Simulation summary

- diamond cubic Si (Fd-3m): PBE unit-cell edge length a 5.471 Å; vs experiment: a = 5.435 Å
- NaInO2 (R-3m), with r2SCAN cell and atomic positions: B3LYP calculated band gap 3.92 eV; vs experiment: band gap 3.9 eV (rhombohedral delafossite, powder, diffuse reflectance spectroscopy)
- α-WB: AM05 elastic constant C33 626 GPa, elastic constant C44 248 GPa, elastic constant C66 279 GPa
- orthorhombic CaCl2 (Pnnm): HSEsol ΔH_f -2.60 eV per atom; vs experiment: formation enthalpy -795.4 kJ/mol (quoted from a thermochemical compilation)
- Ca3Ga3TaSi2O14 (P321): PBE+D3 optical dielectric constant 3.51
- hcp Gd (P63/mmc): optB88-vdW orientation-averaged shear modulus G 22.5 GPa, aggregate Young's modulus 56.2 GPa, isotropic Poisson's ratio 0.246, elastic constant C11 70.8 GPa, elastic constant C12 25.2 GPa, elastic constant C13 16.8 GPa; vs experiment: shear modulus 21.8 GPa (α, hcp, 300 K), Young's modulus 55.8 GPa (hcp), Poisson's ratio 0.259 (polycrystal, 295 K), C11 67.8 GPa (hexagonal, single crystal, 298 K), C12 25.3 GPa (295 K, measured values compiled by Hearmon), C13 21.3 GPa (hcp, single crystal, 298 K)
- Cs2CuCl4 (Pnma): vdW-DF-cx unit-cell edge length a 9.722 Å, length of lattice vector b 7.517 Å, cell parameter along the c axis 12.219 Å; vs experiment: a = 9.65, b = 7.48, c = 12.26 Å (orthorhombic, single crystal, 0.3 K, Pnma setting, diffraction, on the paper's own axes)
- Ba3Gd2P4S16 (Pbcn): PBEsol calculated direct band gap 1.61 eV
- CaGeO3 perovskite (Pnma): BLYP calculated direct band gap 1.93 eV
- B2 TlCl: PBE0 long-wavelength transverse optical (TO) phonon frequency 27.3 cm⁻¹; vs experiment: zone-centre TO phonon 64 cm⁻¹ (far-infrared spectroscopy)
- Sm2Ti2O5S2 (I4/mmm): LDA mean atomic volume 14.6 Å3/atom; vs experiment: volume 15.22 Å³/atom (diffraction)
- α-KNO3 (Pnma): r²SCAN+rVV10 unit-cell edge length a 6.051 Å, length of lattice vector b 5.387 Å, cell parameter along the c axis 9.135 Å; vs experiment: a = 6.431, b = 5.414, c = 9.166 Å (298 K, diffraction, on the paper's own axes)